Simulation summary

Task: estimate the GGA-PBEsol result for zinc-blende AlAs (F-43m).
Answer: volume per atom 22.9 Å³ per atom
Experimentally, it has a volume of 22.67 Å³/atom (diffraction).

Task: estimate the GGA-PBE result for Hf2TaWN2 (P4mm, no. 99).
Answer: volume per atom 14.5 Å³ per atom

Q: What does GGA-PBEsol give for sulvanite copper niobium selenide?
A: The volume per atom is 21.9 Å³ per atom.

Task: estimate the GGA-PBE result for Hf2Ge (I4/mcm, no. 140).
Answer: volume per atom 19.4 Å³ per atom

Q: What does LAK give for α-hexaboron monoxide (biaxially strained by -3% in the (0001) plane)?
A: The volume per atom is 7.0 Å³ per atom.
When unstrained B6O (R-3m) is measured, the volume is 7.34 Å³/atom (diffraction).

Task: estimate the PET-OMat-S+D3(BJ) (machine-learned potential) result for cubic boron monoarsenide (F-43m, no. 216) (biaxially strained by +3% in the (001) plane).
Answer: volume per atom 14.2 Å³ per atom
Experimentally, unstrained BAs (F-43m) has a volume of 13.63 Å³/atom (diffraction).

Task: estimate the r2SCAN+D3(BJ)-ATM result for Ag2Sn (Fm-3m, no. 225).
Answer: volume per atom 22.3 Å³ per atom

Q: What does LDA give for Li3Sb (Fm-3m)?
A: The volume per atom is 16.4 Å³ per atom.
Experimentally, Li3Sb (Fm-3m) has a volume of 17.75 Å³/atom (diffraction).

Q: What does r²SCAN give for LiPt (P-6m2)?
A: The volume per atom is 13.6 Å³ per atom.
In experiments on it, the volume is 13.62 Å³/atom (diffraction).

Task: estimate the GGA-PBEsol result for ordered Mo0.5W0.5C (Pmm2, no. 25) (SL with (m, n) = (1, 1)).
Answer: volume per atom 10.2 Å³ per atom

Task: estimate the GGA-PBE result for InBNP (P3m1, no. 156).
Answer: volume per atom 14.1 Å³ per atom

Q: What does GGA-PBEsol give for NbGe3 (I4/mmm, no. 139)?
A: The volume per atom is 16.8 Å³ per atom.

Q: What does r²SCAN give for AlB2-type TaB2 (P6/mmm)?
A: The volume per atom is 9.1 Å³ per atom.
Experimentally, it has a volume of 8.81 Å³/atom (diffraction).

Task: estimate the GGA-PBEsol result for Pd (Fm-3m).
Answer: volume per atom 14.5 Å³ per atom
When it is measured, the volume is 14.75 Å³/atom (diffraction).

Task: estimate the LDA result for hexagonal close-packed magnesium metal.
Answer: volume per atom 21.5 Å³ per atom
As measured, it has a volume of 23.24 Å³/atom (diffraction).

Q: What does r2SCAN+D4 give for ordered Mg0.5Cd0.5Te (P-4m2, no. 115)?
A: The volume per atom is 34.1 Å³ per atom.

Q: What does LDA give for La4PTe3 (Pm-3m, no. 221)?
A: The volume per atom is 30.6 Å³ per atom.

Task: estimate the GGA-PBEsol result for Hf3WAl2C2 (P3m1, no. 156).
Answer: volume per atom 15.3 Å³ per atom

Q: What does r²SCAN give for RuIrCuAl (P4mm, no. 99)?
A: The volume per atom is 13.1 Å³ per atom.

Q: What does PET-OMat-S (machine-learned potential) give for Zn2STe (P3m1) (+1% biaxial strain in the (0001) plane)?
A: The volume per atom is 25.2 Å³ per atom.

Task: estimate the GGA-PBEsol result for Mg2Si (Fm-3m) (-1.6% uniaxial strain along [111]).
Answer: volume per atom 20.9 Å³ per atom
As measured, unstrained Mg2Si (Fm-3m) has a volume of 21.34 Å³/atom (diffraction).

Task: estimate the GGA-PBEsol result for osmium (Os) (P63/mmc, no. 194).
Answer: volume per atom 13.9 Å³ per atom
Experiment gives it a volume of 13.99 Å³/atom (diffraction).

Task: estimate the r²SCAN result for SnSi3 (P3m1) (-1% biaxial strain in the (0001) plane).
Answer: volume per atom 23.1 Å³ per atom

Task: estimate the MACE-MPA-0 (machine-learned potential) result for cubic Li3Bi (Fm-3m).
Answer: volume per atom 19.0 Å³ per atom

Q: What does GGA-PBEsol give for Ta3W3Al2 (R32, no. 155)?
A: The volume per atom is 16.1 Å³ per atom.

Q: What does PET-OMat-S+D3(BJ) (machine-learned potential) give for aluminium antimonide (AlSb) (F-43m, no. 216) (under 8 GPa pressure)?
A: The volume per atom is 26.0 Å³ per atom.
In experiments on AlSb (F-43m) at ambient pressure, the volume is 28.86 Å³/atom (diffraction).

Task: estimate the LDA result for In2Al2P3As (P3m1, no. 156).
Answer: volume per atom 23.0 Å³ per atom

Q: What does PET-OMat-S (machine-learned potential) give for HfNbN (P4/nmm, no. 129)?
A: The volume per atom is 14.2 Å³ per atom.

Task: estimate the LDA result for Ca2AsBr (R-3m, no. 166).
Answer: volume per atom 26.1 Å³ per atom

Q: What does r²SCAN give for AlNbC (R3m)?
A: The volume per atom is 12.6 Å³ per atom.

Task: estimate the RPBE result for antifluorite lithia (under 2 GPa pressure).
Answer: volume per atom 8.6 Å³ per atom
Measurements on Li2O (Fm-3m) at ambient pressure find a volume of 8.26 Å³/atom (diffraction).

Task: estimate the GFN1-xTB (tight binding) result for GaAl2P3 (I-4m2, no. 119) (uniaxially strained by +1.6% along [001]).
Answer: volume per atom 21.9 Å³ per atom